Relaxed structures from a DFT study of interstitial Pt in HfSiO4 (I41/amd)

They can include metastable forms and reference structures, such as a clean host or a free molecule. Learned potentials proposed many of the starting structures, and made any amorphous part.

A periodic cell (Hf16O64PtSi16, charge -2), relaxed in r2SCAN with forces of up to 0.30 eV/Å left:
97
Lattice="6.5812 -6.5812 5.9708 6.5812 6.5812 5.9708 -6.5812 -6.5812 5.9708" pbc="T T T"
O -1.199 -1.644 2.64
O 1.239 -1.6 2.652
Si 0.015 -1.632 3.72
Hf 3.372 1.661 3.707
O 3.407 -0.401 4.099
O 3.252 -2.826 4.184
O 0.024 -2.852 4.788
O -0.019 -0.431 4.809
Si 3.312 -1.573 5.226
Hf -0.009 -4.928 5.255
O 2.134 -5.255 5.464
O -2.147 -5.068 5.527
O 4.483 -4.896 5.609
O 2.111 1.646 5.644
O 4.537 1.668 5.639
O -4.533 -4.93 5.651
O 2.09 -1.278 6.239
O 4.515 -1.647 6.324
Si -3.274 -4.934 6.691
Si 3.234 -4.875 6.728
Hf -0.084 -1.598 6.666
Hf 6.589 -1.641 6.731
Si 3.326 1.669 6.72
Hf 6.597 4.955 6.708
O -0.662 -3.861 7.002
O 0.076 -6.158 7.146
O 6.577 -6.137 7.146
O 6.59 0.443 7.139
O 6.583 2.897 7.12
O 6.636 -3.707 7.167
Pt 1.674 -3.266 7.438
O 3.264 -6.166 7.784
O -3.234 -6.14 7.785
O -3.304 -3.708 7.767
O 3.388 0.481 7.829
O 3.298 2.896 7.786
O 3.978 -3.87 7.94
Hf -3.26 -8.212 8.222
Hf 3.303 -8.189 8.204
Si 0.11 -4.858 8.198
Si 6.618 -4.934 8.242
Si 6.596 1.678 8.199
Hf 3.409 -1.6 8.269
O -1.19 -8.23 8.627
O -1.185 -1.644 8.611
O 5.449 -1.606 8.636
O 7.858 -1.619 8.643
O 1.239 -8.222 8.652
O 1.239 -1.288 8.681
O 7.827 1.691 9.237
O -1.139 -4.893 9.325
O 7.873 -4.933 9.284
O 5.389 1.683 9.285
O 5.488 -5.062 9.404
O 1.211 -5.227 9.464
Si 0.011 -8.224 9.719
Hf 3.35 -4.935 9.682
Si 0.022 -1.57 9.704
Si 6.647 -1.631 9.721
Hf 3.295 1.644 9.698
Hf 9.877 1.626 9.721
O 3.291 -9.441 10.123
O 3.332 -7.009 10.109
O 3.3 -2.852 10.138
O 9.902 -2.873 10.114
O 9.975 -0.478 10.058
O 3.342 -0.432 10.124
O 0.081 -2.824 10.745
O 0.01 -9.451 10.788
O -0.058 -7.053 10.841
O 6.627 -2.858 10.778
O -0.067 -0.401 10.832
O 6.585 -0.426 10.795
Hf -0.03 -11.5 11.221
Si 3.265 -8.214 11.181
Hf 0.046 -4.952 11.177
Hf 6.621 -4.935 11.207
Si 3.315 -1.635 11.212
Si 9.905 -1.646 11.182
O 4.529 -4.896 11.616
O 2.091 -4.892 11.668
O 2.051 -8.203 12.256
O 4.46 -8.189 12.269
O 11.108 -1.653 12.273
O 2.096 -1.605 12.284
O 4.535 -1.647 12.284
O 8.679 -1.645 12.252
Si 3.323 -4.904 12.705
Hf 6.612 -1.604 12.702
O 6.532 -6.096 13.073
O 6.624 -3.68 13.117
O 3.326 -6.14 13.764
O 3.336 -3.686 13.783
Hf 3.325 -8.223 14.17
Si 6.593 -4.909 14.182
O 5.383 -4.913 15.263
O 7.808 -4.933 15.258

A periodic cell (Hf16O64PtSi16, charge -2), relaxed in r2SCAN with forces of up to 0.21 eV/Å left:
97
Lattice="6.5812 -6.5812 5.9708 6.5812 6.5812 5.9708 -6.5812 -6.5812 5.9708" pbc="T T T"
O 1.142 -1.626 2.625
O -1.231 -1.537 2.553
Hf 3.288 1.663 3.723
Si -0.091 -1.725 3.783
O 3.297 -2.844 4.174
O 3.239 -0.411 4.166
O 0.658 -2.913 4.772
O 0.05 -0.424 4.812
Pt -1.575 -3.038 5.076
Hf 0.112 -5.014 5.23
Si 3.259 -1.623 5.251
O 2.145 -5.006 5.638
O -4.486 -4.885 5.642
O 4.513 1.629 5.622
O 2.08 1.684 5.649
O -2.045 -5.262 5.719
O 4.548 -4.914 5.65
O 4.504 -1.627 6.301
O 2.099 -1.546 6.388
Si -3.279 -4.945 6.732
Si 3.338 -4.921 6.731
Hf 6.576 -1.659 6.7
Hf -0.027 -1.617 6.719
Si 3.307 1.657 6.714
Hf 6.545 4.946 6.755
O 0.041 -6.137 7.12
O 6.615 -6.122 7.106
O 6.572 -3.713 7.136
O 6.62 0.405 7.085
O 0.136 -3.712 7.183
O 6.56 2.831 7.163
O -3.376 -6.135 7.844
O 3.303 -6.125 7.807
O -3.231 -3.707 7.79
O 3.3 -3.699 7.796
O 3.281 0.458 7.8
O 3.362 2.878 7.78
Hf -3.38 -8.2 8.23
Hf 3.207 -8.198 8.212
Si 0.037 -4.939 8.22
Si 6.588 -4.935 8.21
Hf 3.266 -1.607 8.227
Si 6.582 1.579 8.206
O 1.078 -8.071 8.516
O -1.304 -8.212 8.63
O -1.224 -1.679 8.646
O 7.778 -1.662 8.627
O 5.349 -1.647 8.629
O 1.209 -1.64 8.66
O 5.361 1.419 9.242
O -1.205 -4.954 9.273
O 1.228 -4.957 9.325
O 5.369 -4.952 9.288
O 7.797 -4.903 9.294
O 7.796 1.567 9.288
Si -0.055 -8.21 9.673
Hf 3.3 -4.946 9.724
Si -0.011 -1.657 9.722
Si 6.567 -1.682 9.7
Hf 3.292 1.728 9.707
Hf 9.868 1.674 9.713
O 2.653 -9.309 9.888
O 3.246 -6.982 10.107
O 3.283 -2.852 10.131
O 9.853 -2.866 10.117
O 3.224 -0.414 10.098
O 9.871 -0.422 10.116
O -0.051 -9.442 10.742
O -0.023 -7.012 10.771
O -0.005 -2.877 10.798
O 6.544 -2.895 10.779
O 6.616 -0.484 10.796
O -0.024 -0.428 10.787
Hf 0.023 -11.513 11.191
Si 3.246 -8.261 11.176
Hf 6.584 -4.969 11.202
Hf 0.011 -4.944 11.201
Si 3.259 -1.615 11.19
Si 9.856 -1.647 11.186
O 2.077 -4.91 11.623
O 4.507 -4.902 11.64
O 11.078 -1.643 12.236
O 2.025 -8.255 12.291
O 8.636 -1.655 12.263
O 2.046 -1.627 12.273
O 4.474 -1.61 12.269
O 4.349 -7.683 12.468
Si 3.281 -4.9 12.712
Hf 6.532 -1.636 12.683
O 6.607 -6.127 13.103
O 6.584 -3.701 13.126
O 3.281 -3.663 13.77
O 3.174 -6.042 13.86
Hf 3.276 -8.148 14.158
Si 6.581 -4.929 14.187
O 7.785 -4.971 15.268
O 5.354 -4.94 15.25

A periodic cell (Hf16O64PtSi16, charge -4), relaxed in r2SCAN with forces of up to 0.17 eV/Å left:
97
Lattice="6.5812 -6.5812 5.9708 6.5812 6.5812 5.9708 -6.5812 -6.5812 5.9708" pbc="T T T"
O 1.235 -1.699 2.683
O -1.18 -1.626 2.694
Hf 3.078 1.555 3.6
Si 0.03 -1.655 3.765
O 3.316 -0.459 4.123
O 3.359 -2.865 4.158
O 0.034 -2.874 4.826
O 0.026 -0.419 4.821
Si 3.335 -1.654 5.235
Hf 0.054 -4.959 5.305
O -4.415 -4.953 5.609
O -2.057 -4.972 5.617
O 2.136 -4.877 5.621
O 2.107 1.65 5.637
O 4.561 -4.893 5.678
O 4.577 1.352 5.741
O 2.116 -1.629 6.294
O 4.536 -1.64 6.337
Si 3.318 -4.915 6.724
Hf 0.045 -1.604 6.729
Hf 6.624 -1.574 6.727
Si 3.33 1.584 6.721
Hf 6.607 4.986 6.744
Si -3.184 -5.025 6.847
O 0.166 -6.076 7.135
O 6.544 -6.115 7.149
O -0.022 -3.67 7.137
O 6.61 -3.69 7.135
O 6.582 0.498 7.117
O 6.577 2.902 7.17
O -3.603 -3.678 7.731
O -3.924 -6.224 7.762
O 3.268 -6.118 7.807
O 3.279 -3.697 7.806
O 3.27 0.4 7.85
O 3.37 2.825 7.778
O -1.896 -5.385 8.094
Hf -3.274 -8.188 8.209
Hf 3.347 -8.223 8.164
Si 6.481 -4.897 8.211
Si 6.612 1.667 8.236
Si -0.31 -4.806 8.348
Hf 3.419 -1.648 8.269
O 7.809 -1.251 8.357
O -1.065 -1.221 8.478
O -1.182 -8.189 8.631
O 1.295 -1.649 8.627
O 1.264 -8.198 8.659
O 5.539 -1.715 8.682
O 1.147 -4.982 9.296
O 5.255 -4.914 9.259
O 5.412 1.616 9.322
O 7.854 1.682 9.277
O 7.62 -4.885 9.363
Si 0.03 -8.2 9.707
Hf 3.207 -4.949 9.689
Si 6.968 -1.729 9.732
Si 0.029 -1.586 9.679
Hf 9.926 1.611 9.72
Hf 3.338 1.648 9.754
O 8.632 -2.45 10.021
O 3.359 -9.441 10.086
O 3.352 -6.998 10.11
Pt -1.736 -3.346 10.094
O 3.348 -0.459 10.129
O 3.36 -2.878 10.162
O 9.946 -0.383 10.173
O 0.018 -9.427 10.766
O -0.015 -6.975 10.77
O 0.042 -0.368 10.794
O 6.797 -0.448 10.8
O 6.41 -2.839 10.873
O 0.362 -2.716 10.9
Si 9.899 -1.804 11.096
Hf 0.095 -11.486 11.215
Si 3.334 -8.233 11.175
Hf 0.071 -4.912 11.243
Hf 6.568 -4.858 11.243
Si 3.346 -1.652 11.229
O 4.545 -4.96 11.645
O 2.134 -4.936 11.631
O 2.065 -8.195 12.148
O 4.531 -8.266 12.265
O 2.14 -1.689 12.308
O 4.537 -1.511 12.327
O 8.755 -1.683 12.359
O 11.113 -1.509 12.372
Si 3.341 -4.937 12.718
Hf 6.669 -1.538 12.701
O 6.704 -6.051 13.062
O 6.612 -3.647 13.155
O 3.344 -6.139 13.789
O 3.344 -3.696 13.762
Si 6.633 -4.887 14.192
Hf 3.299 -8.266 14.263
O 5.418 -4.906 15.269
O 7.845 -4.901 15.271

A periodic cell (Hf16O64PtSi16, charge +4), relaxed in HSE06 with forces of up to 0.20 eV/Å left:
97
Lattice="6.5812 -6.5812 5.9708 6.5812 6.5812 5.9708 -6.5812 -6.5812 5.9708" pbc="T T T"
Pt 1.645 0.121 1.496
O -1.192 -1.726 2.634
O 1.274 -1.474 2.679
Si -0.032 -1.596 3.754
Hf 3.417 1.689 3.796
O 3.331 -0.441 4.115
O 3.334 -2.873 4.185
O 0.079 -2.831 4.774
O -0.034 -0.369 4.796
Hf 0.036 -4.929 5.195
Si 3.298 -1.623 5.243
O -2.075 -4.824 5.515
O 2.068 1.632 5.545
O 4.459 -4.968 5.633
O 4.506 1.671 5.64
O 2.063 -4.946 5.658
O -4.577 -5.074 6.083
O 2.077 -1.625 6.301
O 4.507 -1.614 6.312
Hf 6.355 4.757 6.61
Si 3.264 -4.934 6.742
Si -3.062 -4.812 6.729
Hf 0.004 -1.646 6.735
Hf 6.58 -1.625 6.735
Si 3.249 1.649 6.672
O -0.048 -6.139 7.117
O -0.013 -3.722 7.122
O 6.384 -3.72 7.072
O 6.599 0.422 7.119
O 6.64 2.83 7.115
O 6.28 -6.194 7.217
O -2.993 -6.194 7.722
O 3.334 -6.139 7.822
O 3.298 -3.722 7.816
O 3.26 0.447 7.759
O 3.246 2.861 7.752
O -3.098 -3.72 7.866
Hf 3.266 -8.208 8.231
Si 0.023 -4.934 8.196
Si 6.348 -4.811 8.21
Hf 3.283 -1.647 8.205
Si 6.614 1.616 8.195
Hf -3.069 -8.406 8.327
O 1.246 -8.189 8.622
O 5.348 -1.665 8.649
O 7.775 -1.693 8.617
O -1.222 -1.615 8.626
O 1.209 -1.626 8.638
O -1.127 -8.273 8.653
O 7.864 -5.075 8.854
O 5.388 1.655 9.231
O -1.173 -4.968 9.305
O 1.223 -4.946 9.28
O 7.799 1.631 9.295
O 5.362 -4.823 9.425
Hf 3.36 1.659 9.565
Si 0.086 -8.231 9.729
Hf 3.25 -4.928 9.743
Si 6.573 -1.664 9.71
Si -0.012 -1.623 9.694
Hf 9.84 1.598 9.731
O 3.235 -9.47 10.123
O 3.314 -7.025 10.128
O 9.809 -2.868 10.125
O 3.321 -0.369 10.144
O 9.839 -0.446 10.116
O 3.208 -2.831 10.165
O 0.058 -9.448 10.785
O 0.029 -7.027 10.794
O -0.048 -2.873 10.753
O 6.632 -2.888 10.787
O -0.044 -0.442 10.823
O 6.553 -0.443 10.781
Hf -0.132 -11.475 11.142
Si 3.295 -8.245 11.199
Hf 0.028 -4.983 11.177
Si 9.782 -1.65 11.18
Si 3.318 -1.597 11.186
Hf 6.506 -4.921 11.345
O 2.069 -4.951 11.615
O 4.479 -4.926 11.678
O 2.093 -8.273 12.292
O 4.518 -8.247 12.26
O 4.479 -1.725 12.305
O 10.995 -1.691 12.256
O 8.621 -1.608 12.287
O 2.01 -1.476 12.26
Si 3.253 -4.965 12.714
Hf 6.603 -1.627 12.676
O 6.608 -6.134 13.15
O 6.621 -3.72 13.158
O 3.268 -6.16 13.791
O 3.227 -3.751 13.794
Hf 3.287 -8.206 14.177
Si 6.618 -4.933 14.237
O 5.361 -4.91 15.269
O 7.799 -4.949 15.364

A periodic cell (Hf16O64PtSi16, charge +3, net moment 1 μB), relaxed in HSE06 with forces of up to 0.20 eV/Å left:
97
Lattice="6.5812 -6.5812 5.9708 6.5812 6.5812 5.9708 -6.5812 -6.5812 5.9708" pbc="T T T"
Pt 1.662 0.169 1.519
O -1.214 -1.722 2.651
O 1.234 -1.691 2.679
Si -0.025 -1.655 3.754
Hf 3.402 1.688 3.787
O 3.299 -0.441 4.104
O 3.344 -2.871 4.183
O 0.02 -2.855 4.826
O -0.008 -0.396 4.771
Hf 0.042 -4.942 5.206
Si 3.293 -1.622 5.237
O -2.019 -4.819 5.546
O 4.485 -4.955 5.637
O 2.065 1.634 5.564
O 4.495 1.657 5.645
O 2.082 -4.94 5.657
O -4.486 -4.915 5.792
O 2.072 -1.632 6.298
O 4.503 -1.602 6.308
Si 3.285 -4.93 6.74
Si -3.106 -4.786 6.683
Hf -0.001 -1.659 6.739
Hf 6.578 -1.625 6.722
Si 3.248 1.648 6.694
Hf 6.404 4.771 6.663
O -0.023 -6.15 7.128
O 0.006 -3.725 7.145
O 6.438 -3.718 7.073
O 6.595 0.414 7.128
O 6.598 2.813 7.117
O 6.286 -6.182 7.224
O -2.982 -6.145 7.709
O 3.327 -6.138 7.82
O -3.159 -3.705 7.847
O 3.304 -3.717 7.816
O 3.251 0.444 7.778
O 3.245 2.861 7.771
Hf 3.268 -8.215 8.232
Si 0.02 -4.942 8.206
Si 6.364 -4.815 8.21
Hf 3.283 -1.635 8.209
Si 6.592 1.608 8.21
Hf -3.127 -8.388 8.304
O -1.156 -8.261 8.644
O 1.235 -8.202 8.624
O 5.354 -1.677 8.644
O 7.781 -1.683 8.618
O -1.219 -1.626 8.642
O 1.212 -1.624 8.643
O 7.85 -5.045 8.921
O 5.37 1.637 9.249
O -1.18 -4.951 9.311
O 1.217 -4.951 9.294
O 7.795 1.637 9.294
O 5.351 -4.82 9.409
Hf 3.321 1.667 9.632
Si 0.057 -8.228 9.718
Hf 3.246 -4.925 9.743
Si 6.577 -1.671 9.708
Si -0.005 -1.627 9.71
Hf 9.852 1.608 9.732
O 3.258 -9.442 10.122
O 3.302 -7.008 10.13
O 9.826 -2.866 10.13
O 3.33 -0.382 10.143
O 9.847 -0.442 10.127
O 3.21 -2.834 10.165
O 0.033 -9.443 10.777
O 0.015 -7.02 10.786
O -0.026 -2.869 10.776
O 6.636 -2.9 10.776
O 6.56 -0.457 10.786
O -0.023 -0.44 10.832
Hf -0.079 -11.479 11.13
Si 3.292 -8.225 11.203
Hf 0.015 -4.975 11.192
Si 9.808 -1.651 11.192
Si 3.314 -1.601 11.193
Hf 6.518 -4.944 11.315
O 2.063 -4.941 11.627
O 4.482 -4.941 11.665
O 2.084 -8.249 12.287
O 4.51 -8.228 12.273
O 4.487 -1.725 12.299
O 11.021 -1.686 12.267
O 8.63 -1.62 12.287
O 2.039 -1.467 12.286
Si 3.262 -4.967 12.712
Hf 6.598 -1.641 12.683
O 6.585 -6.149 13.126
O 6.596 -3.728 13.134
O 3.268 -6.159 13.793
O 3.252 -3.753 13.791
Hf 3.289 -8.202 14.184
Si 6.593 -4.942 14.208
O 5.359 -4.927 15.265
O 7.786 -4.95 15.31

A periodic cell (Hf16O64PtSi16, charge +2), relaxed in HSE06 with forces of up to 0.17 eV/Å left:
97
Lattice="6.5812 -6.5812 5.9708 6.5812 6.5812 5.9708 -6.5812 -6.5812 5.9708" pbc="T T T"
O -1.211 -1.715 2.639
O 1.22 -1.413 2.606
Si -0.028 -1.579 3.727
Hf 3.306 1.681 3.817
O 3.275 -2.859 4.138
O 3.281 -0.432 4.1
O 0.085 -2.821 4.75
O -0.041 -0.378 4.798
Hf 0.038 -4.91 5.191
Si 3.278 -1.626 5.211
O -2.057 -4.817 5.544
O 2.065 -4.95 5.634
O 4.458 -4.927 5.612
O 4.504 1.637 5.645
O 2.085 1.627 5.655
O -4.546 -5.003 5.935
O 2.072 -1.622 6.292
O 4.497 -1.637 6.28
Hf 6.462 4.789 6.628
Si 3.264 -4.947 6.721
Si -3.094 -4.81 6.728
Hf -0.002 -1.62 6.713
Hf 6.571 -1.632 6.722
Si 3.292 1.629 6.726
O -0.04 -6.127 7.116
O -0.024 -3.706 7.116
O 6.505 -3.707 7.116
O 6.594 0.416 7.116
O 6.581 2.823 7.115
O 6.233 -6.124 7.182
Pt -4.993 -6.36 7.357
O -3.031 -6.17 7.698
O 3.29 -6.16 7.793
O 3.271 -3.731 7.776
O 3.3 0.421 7.809
O 3.288 2.842 7.799
O -3.191 -3.709 7.862
Hf -3.172 -8.377 8.224
Hf 3.269 -8.235 8.222
Si -0.015 -4.92 8.197
Hf 3.284 -1.672 8.199
Si 6.589 1.614 8.194
Si 6.49 -4.806 8.286
O -1.186 -8.254 8.635
O 1.221 -8.211 8.624
O 7.781 -1.66 8.637
O -1.222 -1.6 8.617
O 1.208 -1.649 8.63
O 5.357 -1.625 8.623
O -1.221 -4.948 9.291
O 1.195 -4.934 9.275
O 5.375 1.633 9.253
O 7.8 1.65 9.267
O 5.308 -4.868 9.351
O 7.723 -4.743 9.377
Hf 3.328 1.614 9.632
Si 0.029 -8.234 9.708
Hf 3.26 -4.955 9.711
Si -0.014 -1.632 9.689
Si 6.563 -1.624 9.71
Hf 9.854 1.616 9.702
O 3.222 -9.49 10.139
O 3.296 -7.049 10.114
O 3.322 -2.877 10.065
O 9.853 -2.855 10.137
O 9.853 -0.433 10.126
O 3.251 -0.432 10.191
O -0.079 -2.878 10.74
O 0.013 -9.449 10.777
O 0.007 -7.025 10.776
O 6.54 -2.811 10.82
O -0.006 -0.447 10.813
O 6.569 -0.397 10.772
Hf -0.115 -11.481 11.163
Si 3.279 -8.257 11.198
Hf 0.006 -4.972 11.169
Hf 6.559 -4.885 11.247
Si 3.284 -1.719 11.188
Si 9.823 -1.643 11.198
O 2.067 -4.955 11.606
O 4.491 -4.947 11.635
O 2.07 -1.937 12.243
O 2.076 -8.257 12.29
O 4.506 -8.261 12.257
O 4.493 -1.7 12.282
O 11.033 -1.678 12.271
O 8.631 -1.631 12.281
Si 3.276 -4.975 12.685
Hf 6.581 -1.624 12.681
O 6.609 -6.136 13.129
O 6.609 -3.713 13.14
O 3.269 -6.174 13.768
O 3.303 -3.785 13.796
Hf 3.281 -8.206 14.192
Si 6.612 -4.932 14.209
O 5.371 -4.934 15.266
O 7.798 -4.946 15.333

A periodic cell (Hf16O64PtSi16, charge +1, net moment 1 μB), relaxed in HSE06 with forces of up to 0.12 eV/Å left:
97
Lattice="6.5812 -6.5812 5.9708 6.5812 6.5812 5.9708 -6.5812 -6.5812 5.9708" pbc="T T T"
O -1.222 -1.705 2.65
O 1.21 -1.692 2.654
Si -0.023 -1.647 3.737
Hf 3.297 1.679 3.792
O 3.298 -2.858 4.148
O 3.259 -0.432 4.101
O 0.014 -2.849 4.815
O -0.009 -0.41 4.778
Hf 0.035 -4.927 5.208
Si 3.278 -1.626 5.214
O 2.074 -4.944 5.638
O 4.469 -4.907 5.605
O -2.019 -4.832 5.578
O 4.494 1.629 5.642
O -4.449 -4.837 5.67
O 2.08 1.624 5.662
O 2.071 -1.631 6.294
O 4.495 -1.621 6.284
Si 3.282 -4.937 6.717
Si -3.149 -4.804 6.691
Hf -0.006 -1.638 6.717
Hf 6.573 -1.643 6.72
Si 3.288 1.631 6.734
Hf 6.481 4.804 6.666
O -0.02 -6.138 7.13
O -0.006 -3.713 7.142
O 6.537 -3.711 7.115
O 6.594 0.408 7.127
O 6.552 2.808 7.109
O 6.168 -6.125 7.16
Pt -5.019 -6.332 7.358
O -3.025 -6.126 7.714
O 3.29 -6.151 7.79
O -3.231 -3.696 7.838
O 3.284 -3.723 7.78
O 3.296 0.424 7.815
O 3.283 2.849 7.801
Hf -3.219 -8.348 8.223
Hf 3.273 -8.23 8.221
Si -0.008 -4.93 8.21
Hf 3.286 -1.656 8.206
Si 6.58 1.611 8.204
Si 6.527 -4.84 8.271
O -1.2 -8.247 8.634
O 1.214 -8.219 8.628
O 7.784 -1.66 8.641
O -1.222 -1.615 8.625
O 1.209 -1.65 8.634
O 5.36 -1.638 8.623
O -1.216 -4.939 9.301
O 1.202 -4.942 9.288
O 5.331 -4.879 9.342
O 5.371 1.628 9.267
O 7.797 1.656 9.271
O 7.729 -4.714 9.406
Si 0.014 -8.235 9.705
Hf 3.274 -4.944 9.707
Si -0.011 -1.639 9.697
Si 6.564 -1.635 9.712
Hf 3.305 1.64 9.677
Hf 9.862 1.629 9.707
O 3.269 -9.442 10.113
O 3.288 -7.02 10.118
O 3.32 -2.871 10.076
O 9.861 -2.854 10.135
O 9.857 -0.432 10.13
O 3.262 -0.433 10.177
O -0.002 -9.448 10.774
O 0 -7.025 10.777
O -0.063 -2.877 10.755
O 6.53 -2.817 10.825
O -0.002 -0.449 10.808
O 6.572 -0.41 10.773
Hf -0.07 -11.494 11.169
Si 3.282 -8.231 11.196
Hf 0.001 -4.967 11.181
Hf 6.561 -4.903 11.233
Si 3.289 -1.702 11.19
Si 9.83 -1.645 11.201
O 2.065 -4.94 11.616
O 4.488 -4.948 11.627
O 2.074 -1.897 12.248
O 2.073 -8.239 12.279
O 4.499 -8.235 12.267
O 4.49 -1.681 12.285
O 11.038 -1.683 12.275
O 8.63 -1.635 12.278
Si 3.278 -4.965 12.688
Hf 6.573 -1.634 12.687
O 6.585 -6.15 13.112
O 6.588 -3.72 13.129
O 3.269 -6.167 13.769
O 3.318 -3.774 13.794
Hf 3.279 -8.207 14.191
Si 6.592 -4.943 14.191
O 7.789 -4.954 15.287
O 5.37 -4.949 15.266

A periodic cell (Hf16O64PtSi16), relaxed in HSE06:
97
Lattice="6.5812 -6.5812 5.9708 6.5812 6.5812 5.9708 -6.5812 -6.5812 5.9708" pbc="T T T"
Pt 1.644 0.279 1.491
O -1.197 -1.651 2.636
O 1.212 -1.903 2.678
Si -0.001 -1.677 3.732
Hf 3.288 1.673 3.755
O 3.255 -0.437 4.121
O 3.334 -2.862 4.165
O -0.044 -2.85 4.846
O 0.045 -0.416 4.753
Hf -0.001 -4.921 5.229
Si 3.29 -1.63 5.225
O -4.438 -4.581 5.468
O -2.066 -4.894 5.609
O 2.076 -4.926 5.64
O 4.494 -4.914 5.613
O 4.493 1.624 5.627
O 2.077 1.622 5.669
O 2.077 -1.643 6.298
O 4.504 -1.606 6.296
Si 3.297 -4.92 6.708
Si -3.302 -4.824 6.651
Hf -0.003 -1.635 6.71
Hf 6.584 -1.637 6.713
Si 3.296 1.637 6.724
Hf 6.532 4.83 6.688
O -0.004 -6.132 7.14
O -0.008 -3.707 7.148
O 6.552 -3.692 7.116
O 6.602 0.415 7.135
O 6.523 2.808 7.099
O 6.266 -6.117 7.152
O -2.977 -6.117 7.772
O 3.295 -6.132 7.785
O -3.261 -3.693 7.81
O 3.299 -3.707 7.777
O 3.309 0.433 7.806
O 3.301 2.865 7.78
Hf -3.241 -8.333 8.238
Hf 3.301 -8.205 8.207
Si -0.005 -4.92 8.217
Hf 3.294 -1.635 8.213
Si 6.588 1.625 8.209
Si 6.594 -4.824 8.274
O -1.193 -8.235 8.628
O 1.228 -8.218 8.627
O -1.213 -1.607 8.628
O 1.214 -1.643 8.627
O 5.369 -1.619 8.627
O 7.792 -1.648 8.643
O -1.203 -4.914 9.311
O 1.215 -4.925 9.285
O 5.358 -4.894 9.317
O 5.384 1.643 9.283
O 7.805 1.665 9.276
O 7.729 -4.581 9.457
Si 0.018 -8.224 9.699
Hf 3.293 -4.922 9.695
Si 0.001 -1.63 9.7
Si 6.572 -1.622 9.714
Hf 9.874 1.633 9.713
Hf 3.306 1.69 9.679
O 3.369 -9.372 10.057
O 3.285 -6.977 10.12
O 9.894 -2.851 10.129
O 3.334 -2.85 10.078
O 9.863 -0.43 10.124
O 3.246 -0.416 10.171
O -0.021 -9.433 10.767
O 0.009 -7.012 10.771
O -0.044 -2.863 10.76
O 6.504 -2.791 10.839
O 0.036 -0.437 10.804
O 6.587 -0.396 10.776
Hf 0.002 -11.489 11.17
Si 3.301 -8.203 11.181
Hf -0.001 -4.949 11.182
Hf 6.566 -4.892 11.217
Si 3.292 -1.676 11.193
Si 9.854 -1.642 11.197
O 2.067 -4.916 11.62
O 4.489 -4.938 11.613
O 2.079 -1.902 12.247
O 2.08 -8.23 12.253
O 4.504 -8.201 12.269
O 4.488 -1.651 12.289
O 11.065 -1.655 12.268
O 8.645 -1.636 12.268
Si 3.284 -4.956 12.686
Hf 6.571 -1.624 12.689
O 6.563 -6.148 13.089
O 6.571 -3.716 13.116
O 3.27 -6.166 13.761
O 3.349 -3.773 13.796
Hf 3.288 -8.218 14.182
Si 6.577 -4.944 14.172
O 7.795 -4.96 15.227
O 5.379 -4.957 15.269

A periodic cell (Hf16O64PtSi16, charge -1, net moment 1 μB), relaxed in HSE06 with forces of up to 0.13 eV/Å left:
97
Lattice="6.5812 -6.5812 5.9708 6.5812 6.5812 5.9708 -6.5812 -6.5812 5.9708" pbc="T T T"
O -1.198 -1.631 2.635
O 1.221 -1.952 2.703
Si 0.003 -1.684 3.729
Hf 3.308 1.667 3.732
O 3.335 -2.853 4.166
O 3.272 -0.43 4.151
O -0.075 -2.854 4.849
O 0.056 -0.431 4.763
Hf -0.038 -4.923 5.241
Si 3.294 -1.633 5.235
O -4.468 -4.608 5.477
O -2.111 -4.924 5.615
O 2.045 -4.92 5.647
O 4.447 -4.851 5.571
O 4.5 1.629 5.636
O 2.077 1.626 5.679
O 2.078 -1.657 6.303
O 4.507 -1.614 6.309
Si -3.353 -4.906 6.697
Si 3.282 -4.914 6.697
Hf -0.006 -1.634 6.706
Hf 6.589 -1.645 6.719
Si 3.299 1.639 6.727
Hf 6.508 4.868 6.672
O 6.081 -6.031 7.049
O -0.018 -3.708 7.147
O 6.609 -3.682 7.137
O 6.6 0.42 7.142
O 6.519 2.819 7.101
O 0.008 -6.132 7.154
Pt -4.937 -6.481 7.461
O 3.283 -6.132 7.77
O -3.319 -3.682 7.788
O 3.31 -3.708 7.779
O 3.309 0.43 7.806
O 3.304 2.868 7.784
O -2.792 -6.033 7.875
Hf 3.303 -8.205 8.203
Si 0.009 -4.914 8.228
Si 6.644 -4.906 8.228
Hf 3.296 -1.634 8.219
Si 6.577 1.636 8.211
Hf -3.214 -8.296 8.254
O -1.17 -8.236 8.632
O 1.242 -8.22 8.636
O 1.213 -1.657 8.622
O -1.216 -1.615 8.617
O 5.37 -1.614 8.628
O 7.794 -1.628 8.649
O 1.246 -4.919 9.277
O 5.402 -4.923 9.311
O 5.37 1.646 9.287
O 7.79 1.665 9.283
O -1.156 -4.851 9.353
O 7.758 -4.607 9.449
Si 0.033 -8.219 9.709
Hf 3.328 -4.924 9.685
Si -0.003 -1.633 9.691
Si 6.571 -1.62 9.715
Hf 9.861 1.649 9.701
Hf 3.285 1.686 9.701
O 3.365 -9.374 10.062
O 3.298 -6.979 10.114
O 3.366 -2.855 10.075
O 9.893 -2.843 10.117
O 9.856 -0.419 10.123
O 3.235 -0.431 10.161
O -0.021 -9.424 10.779
O 0.016 -7 10.772
O -0.044 -2.852 10.76
O 6.508 -2.792 10.834
O 0.018 -0.43 10.774
O 6.575 -0.398 10.782
Hf -0.017 -11.494 11.19
Si 3.301 -8.202 11.18
Hf 0.013 -4.934 11.193
Hf 6.586 -4.896 11.196
Si 3.289 -1.684 11.195
Si 9.84 -1.637 11.186
O 2.082 -4.916 11.613
O 4.502 -4.936 11.609
O 2.078 -8.209 12.247
O 2.071 -1.951 12.221
O 4.503 -8.195 12.267
O 11.042 -1.655 12.264
O 4.488 -1.631 12.289
O 8.631 -1.638 12.26
Si 3.295 -4.946 12.685
Hf 6.568 -1.624 12.696
O 6.564 -6.152 13.09
O 6.569 -3.713 13.111
O 3.272 -6.162 13.754
O 3.353 -3.763 13.794
Hf 3.284 -8.226 14.173
Si 6.573 -4.942 14.169
O 7.795 -4.955 15.215
O 5.372 -4.953 15.259
